DFT results

compound	space group	method	bulk modulus [GPa]	experiment
TaCu2Zn3	P4/mmm	r2SCAN	149	-
rubidium magnesium chloride (RbMgCl<sub>3</sub>)	P6<sub>3</sub>/mmc, #194	r2SCAN+rVV10	29	-
C<sub>9</sub>H<sub>9</sub>FN<sub>2</sub>O	P-1, #2	r2SCAN+rVV10	16	-
AgZn<sub>2</sub>GaSe<sub>4</sub>	I-42m, #121	r2SCAN	62	-
Cu<sub>2</sub>InSe<sub>2</sub>S	Cc, #9	r2SCAN	70	-
rock-salt SrSe	Fm-3m	r2SCAN+rVV10	47	bulk modulus 45 GPa (powder, high-pressure X-ray diffraction)
Sc<sub>3</sub>Zn<sub>2</sub>In<sub>4</sub>	C2/m, #12	r2SCAN	76	-
SrCuRuO<sub>6</sub>	C2, #5	r2SCAN	86	-
CaRh<sub>4</sub>As<sub>2</sub>	P4<sub>2</sub>/mnm, #136	r2SCAN	171	-
Cu2NiF9	C2	r2SCAN+U	67	-
YHf2Ir2	I4/mmm	r2SCAN	149	-
Zr<sub>2</sub>V<sub>4</sub>Ga<sub>3</sub>N<sub>3</sub>	C2/c, #15	r2SCAN	151	-